First-principles data

In4AlAsSb4 (R3m), -1% biaxial strain parallel to (0001)
functional: PBEsol
volume per atom: 31.8 Å³ per atom

AgCd2InSe4 (Cm)
functional: PBEsol
volume per atom: 27.8 Å³ per atom

CoNi5 (C2/m), +1% biaxial strain parallel to (001)
functional: PET-OMat-S (machine-learned potential)
volume per atom: 10.9 Å³ per atom

anatase TiO2 (I41/amd), -1% uniaxial strain along [100]
functional: MACE-MPA-0 (machine-learned potential)
volume per atom: 11.8 Å³ per atom
experimental value: unstrained TiO2 (I41/amd): volume 12.01 Å³/atom (diffraction)

YSc2Ge4 (Immm)
functional: r²SCAN
volume per atom: 20.0 Å³ per atom

Ti5Co (Cmmm)
functional: LDA
volume per atom: 14.6 Å³ per atom

Sc3C2Ge (P63/mmc), -0.75% biaxial strain parallel to (11-20)
functional: PBEsol
volume per atom: 15.0 Å³ per atom

MoTa2Nb4 (C2/m), 3 GPa
functional: PET-MAD-S 1.6 (machine-learned potential)
volume per atom: 17.5 Å³ per atom